Computed values

crystal  symmetry  case  method  remark  result  observed
TaSe2  -  two-dimensional (2D) nanosheet  DFT-r2SCAN  -  density of states within about 0.2 eV of the Fermi energy 0.773 states/eV per atom  -
HfWO4  No. 31  (001)-plane biaxial strain: +2.4%, cell clamped out of plane  DFT-PBE  -  ⟨d_NN⟩ 2.047 Å; shortest Hf nearest-neighbour distance 2.076 Å; longest Hf bond length in the first coordination shell 2.187 Å  -
Ag3Cd3Sn2  No. 25  -  DFT-PBEsol  -  lattice parameter a 4.615 Å; unit-cell edge length b 5.952 Å; lattice parameter c 6.017 Å; volumetric mass density 9.025 g/cm³; ⟨d_NN⟩ 2.902 Å; shortest Sn nearest-neighbour distance 3.011 Å  -
2H-SiC  -  biaxially strained by -1.5% in the (0001) plane  DFT-r2SCAN  without LO-TO splitting  maximum zone-center phonon frequency (no LO-TO splitting) 861 cm-1  unstrained SiC (3-layer polytype, F-43m): highest zone-centre phonon 795 cm⁻¹ (Raman)
PdFeCoNi  No. 47  -  DFT-PBE  -  lattice parameter a 3.621 Å; unit-cell edge length b 3.635 Å; lattice parameter c 3.754 Å; volumetric mass density 9.403 g/cm³; ⟨d_NN⟩ 2.566 Å  -
cuprite (Cu2O)  -  applied [001]–[110] shear of +2.25%  PET-OMat-S (machine-learned potential)  -  total energy per atom referenced to zero strain 0.031 meV per atom; shear stress τ 0.010 GPa  -
1T-SnSe2  No. 164  biaxially strained by +1.2% in the (0001) plane  PBE+D3(BJ)  -  frequency of the lowest Γ-point optical mode (negative values denote imaginary frequencies) 126.1 cm-1  -
YSc4N5  No. 87  -  DFT-PBEsol  -  Voigt–Reuss–Hill shear modulus 152.2 GPa; VRH-averaged elastic modulus E 364.3 GPa; elastic modulus C11 405.5 GPa; elastic modulus C12 99.74 GPa; elastic modulus C13 99.22 GPa; elastic modulus C33 396.0 GPa  -
Ga2Al2As3Bi  No. 6  -1% [100] uniaxial strain  HSEsol  doubtful: the step to a band edge, which was taken from another method's bands, may not hold here  calculated band-gap energy 0.00 eV  -
WO3  No. 14  -  DFT-PBEsol  -  lattice parameter a 5.327 Å; unit-cell edge length b 5.281 Å; lattice parameter c 7.719 Å; volumetric mass density 7.091 g/cm³; β angle of the conventional unit cell 90.68 degrees  WO3 (triclinic, P-1): density 7.16 g/cm³
B4P2AsSb  No. 8  -  DFT-PBEsol  -  m_h* (harmonic average over directions) 0.259 mₑ; Voigt–Reuss–Hill shear modulus 125.6 GPa; VRH-averaged elastic modulus E 290.6 GPa; ν_H 0.157; empirically predicted hardness H_V 18.97 GPa  -
Mo3ReS8  No. 187  biaxially strained by +3% in the (0001) plane  DFT-r2SCAN  doubtful  density of states within about 0.4 eV of the Fermi energy 0.216 states/eV per atom; degree of spin polarisation around E_F 34.03 %  -
CuAlO2  No. 99  -  DFT-PBE  -  density of states within about 0.2 eV of the Fermi energy 0.288 states/eV per atom; average band velocity magnitude at E_F 1.671 10⁵ m/s  -
ilmenite MgSnO3  -  -  rigid-ion Morse (force field)  -  cell volume per atom 11.5 Å^3/atom  -
TiNb3Co4  No. 123  biaxially strained by -1% in the (001) plane  PW91  -  calculated band-gap energy 0.00 eV  -
Li2TaNbO6  No. 148  -  MACE-MPA-0 (machine-learned potential)  -  Voigt–Reuss–Hill shear modulus 95.42 GPa; VRH-averaged elastic modulus E 233.7 GPa; elastic modulus C11 266.2 GPa; elastic modulus C12 56.10 GPa; elastic modulus C13 94.57 GPa; elastic modulus C33 250.2 GPa  -
TiTa4Ru5  No. 123  -  DFT-PBEsol  -  density of states within about 0.2 eV of the Fermi energy 0.879 states/eV per atom  -
alpha-CsPbI3  No. 221  -  DFT-PBEsol  -  cell volume per atom 49.1 Å^3/atom  CsPbI3 (Pnma): volume 44.39 Å³/atom (293 K, diffraction)
In2Ga2PSb3  No. 38  biaxially strained by +1.6% in the (001) plane  WC  -  calculated band-gap energy 0.00 eV  -
In4AlAs5  No. 160  -  PET-MAD-S 1.6+D3(BJ) (machine-learned potential)  without LO-TO splitting  maximum zone-center phonon frequency (no LO-TO splitting) 369 cm-1  -
orthorhombic BaTiO3  -  under 6 GPa pressure  DFT-PBE  -  lattice parameter a 3.968 Å; unit-cell edge length b 5.677 Å; lattice parameter c 5.696 Å; volumetric mass density 6.036 g/cm³; ⟨d_NN⟩ 2.078 Å; shortest O nearest-neighbour distance 1.877 Å  BaTiO3 (Amm2): a = 3.99, b = 5.669, c = 5.682 Å (diffraction, on the paper's own axes); BaTiO3 (P4mm) at ambient pressure: density 6.02 g/cm³ (300 K)
ZrAsBr  -  two-dimensional (2D) nanosheet, in-plane ε_xx = ε_yy = +2%  DFT-PBE  doubtful  EA 4.48 eV  -
Ge7C  P3m1  -  SCAN  doubtful: it includes the strain energy of another functional's geometry  heat of formation 0.35 eV per atom  -
RuNiGe2  P21  -  AM05  -  total density of states (TDOS) at E_F 0.148 states/eV per atom  -
MoAg  No. 65  -1.5% [100] uniaxial strain  AM05  -  cell volume per atom 15.8 Å^3/atom  -
WTe2  -  two-dimensional (2D) nanosheet, ε_yy = +1.6%, other strain components zero, y in-plane and ⊥ shortest lattice vector  DFT-PBEsol  -  frequency of the lowest Γ-point optical mode (negative values denote imaginary frequencies) 121.7 cm-1  -
ZrNbMn  No. 74  -  DFT-PBE  -  cell volume per atom 17.3 Å^3/atom  -
In2AsSb  No. 115  -  DFT-r2SCAN  without LO-TO splitting  maximum zone-center phonon frequency (no LO-TO splitting) 197 cm-1  -
SnSi3  No. 160  +1.5% [11-20] uniaxial strain  PET-OMAD-S (machine-learned potential)  -  frequency of the lowest Γ-point optical mode (negative values denote imaginary frequencies) 63.56 cm-1  -
B4NP3  No. 25  -  GFN1-xTB (tight binding)  -  m_h* (harmonic average over directions) 0.305 mₑ; Voigt–Reuss–Hill shear modulus 151.0 GPa; VRH-averaged elastic modulus E 357.6 GPa  -
Ta5NbN6  Cm  -  DFT-r2SCAN  doubtful: it includes the strain energy of another functional's geometry  heat of formation -1.35 eV per atom  -
Ge3Si3N8  No. 146  biaxially strained by -1.2% in the (10-10) plane  DFT-PBE  -  cell volume per atom 10.5 Å^3/atom  -